According to PBE+U, SnV2O6 (#160) has a formation energy of -2.2 eV per atom.
According to DFT-PBEsol, ZnO (+1% strain along the [11-20] axis, no transverse cell relaxation) has a lowest optical phonon at the zone centre (negative if imaginary) of 95.62 cm⁻¹.
At the DFT-PBEsol level, Rh3Ru7 (#156) shows a density of states within about 0.2 eV of the Fermi level of 0.953 states/eV per atom.
According to DFT-PBE, a free-standing 2D crystal of ReMo2NbS8 (under an in-plane biaxial strain of +3%) has an electron effective mass of 0.86 electron masses.
At the DFT-PBEsol level, NaLiGe2Ta2O10 (#5) (at p = 8 GPa) shows a lattice constant a of 6.268 Å, a lattice constant b of 8.844 Å, a lattice constant c of 7.179 Å, a density of 6.322 g/cm³, a mean distance to the nearest neighbour of 1.834 Å and a shortest distance from Ta to its first shell of neighbours of 1.930 Å.
According to vdW-DF-cx, hexagonal diamond Sn (P63/mmc) has an elastic constant C44 of 17.03 GPa, a Poisson's ratio (Hill average) of 0.275, a Vickers hardness (empirical estimate) of 3.241 GPa, a longitudinal speed of sound in a polycrystal of 3.547 km/s, a transverse speed of sound in a polycrystal of 1.976 km/s and an elastic Debye temperature of 198.7 K. In the lab, Sn (I41/amd) shows a Poisson's ratio of 0.33 (293 K, annealed), a Vickers hardness of 5 kgf/mm², a transverse speed of sound of 1.67 km/s (polycrystal, 295 K) and a Debye temperature of 199 K (calorimetric, low-temperature limit). In the lab, Sn (phase not stated) shows a longitudinal speed of sound of 3.32 km/s (plate (bulk) velocity).
At the GFN1-xTB (tight binding) level, GeSi3 (#156) (biaxially strained by +1% in the (10-10) plane) (remark: without LO-TO splitting) shows a highest zone-center phonon of 437 cm⁻¹. In experiments on Si0.75Ge0.25 (diamond-type random alloy, Fd-3m), the highest zone-centre phonon is 502 cm⁻¹ (film, 300 K, Raman scattering).
At the DFT-PBE level, NiFeGe2 (#26) (biaxially strained by -1.5% in the (001) plane) shows a lattice constant a of 3.224 Å, a lattice constant b of 5.943 Å, a lattice constant c of 5.610 Å, a density of 8.026 g/cm³, a mean distance to the nearest neighbour of 2.358 Å and a shortest distance from Ge to its first shell of neighbours of 2.353 Å.
At the rev-vdW-DF2 level, 1T-FeCl2 shows a density of 3.464 g/cm³, a mean distance to the nearest neighbour of 2.449 Å, a lattice constant a of 3.472 Å, a lattice constant c of 5.819 Å and a mean distance from the Cl site to its 3 nearest neighbours of 2.449 Å. Measurements on FeCl2 (hexagonal, R-3m) find a density of 3.16 g/cm³ (298 K).
At the PET-OMat-S (machine-learned potential) level, Sn2Al (I4/mmm) shows a volume of 24 Å³ per atom.
At the DFT-PBE level, TiHfS4 (#166) shows a density of states within about 0.2 eV of the Fermi level of 0.397 states/eV per atom.
According to DFT-PBE, simple cubic Ge (#221) has an elastic constant C44 of 11.39 GPa.
At the DFT-PBEsol level, SnMn2S4 (#65) (biaxially strained by -2.4% in the (001) plane) shows a lattice constant a of 6.967 Å, a lattice constant b of 9.964 Å, a lattice constant c of 3.657 Å, a density of 4.669 g/cm³, a mean distance to the nearest neighbour of 2.505 Å and a shortest distance from S to its first shell of neighbours of 2.491 Å. When SnMn2S4 (Cmmm) is measured, a = 7.407, b = 10.475, c = 3.667 Å (single crystal, single-crystal and powder X-ray diffraction, on the paper's own axes). When unstrained SnMn2S4 (tetragonal) is measured, the density is 4.15 g/cm³ (calculated from X-ray cell).
At the DFT-r2SCAN level, a free-standing 2D crystal of Mn2AsPS6 (remark: doubtful) shows an ionization energy of 5.5 eV.
According to DFT-r2SCAN, a free-standing 2D crystal of TiSSe (remark: doubtful) has a work function of 5.5 eV.
At the DFT-PBE level, rock-salt TiC (#225) (biaxially strained by +0.75% in the (001) plane) shows a volume of 10 Å³ per atom. In experiments on unstrained TiC (Fm-3m), the volume is 10.13 Å³/atom (diffraction).
At the HSE06@PBE level, SnCdGe2O7 (#5) (+2% strain along the [100] axis, no transverse cell relaxation) shows a calculated band gap of 3.5 eV.
At the DFT-PBEsol level, TaSi5C5Sn (Cm) shows a volume of 13 Å³ per atom.
According to DFT-PBE, LiInO (#93) has a volume of 17 Å³ per atom.
According to DFT-r2SCAN, WNbCN (#51) (under biaxial strain of -4.5% in the (001) plane, other dimensions fixed) has a mean distance to the nearest neighbour of 2.117 Å, a shortest distance from W to its first shell of neighbours of 2.108 Å and a longest distance from W to its first shell of neighbours of 2.146 Å.
According to DFT-r2SCAN, MgSnO2 (P4mm) (remark: doubtful) has a hole mass (harmonic mean over directions) of 2.833 m_e.
According to DFT (LDA), ZrTe2 (#164) (biaxially strained by +1.5% in the (0001) plane) has a lowest optical phonon at the zone centre (negative if imaginary) of 103.9 cm⁻¹.
According to GW (G0W0 from PBE), half-Heusler NiHfSi (biaxially strained by -0.75% in the (001) plane) has a calculated band gap of 1.2 eV.
According to DFT-PBE, SnTiSe4 (#156) (at p = 1.5 GPa) has a calculated band gap of 0.0 eV.